DFT (LDA) gives Ir7Ti [Fm-3m] a density of states within about 0.2 eV of the Fermi level of 0.718 states/eV per atom.

HISS predicts that Gd3O3Sb [C2/m] (at 20 GPa) (remark: not the ground state) has a calculated band gap of 1.2 eV.

DFT (LDA) gives Mn3Si [P63/mmc] (spins 120° order) a density of states within about 0.2 eV of the Fermi level of 1.475 states/eV per atom and a largest spin moment on one atom of 1.003 μB. In the lab, Mn3Si (Fm-3m) shows an ordered moment of 1.72 μB (single crystal, for Mn, single-crystal neutron diffraction).

r²SCAN+SOC gives AlAsGa2N2 [P3m1] (fixed Ga2AlN2P cell) a density of states within about 0.2 eV of the Fermi level of 0.128 states/eV per atom.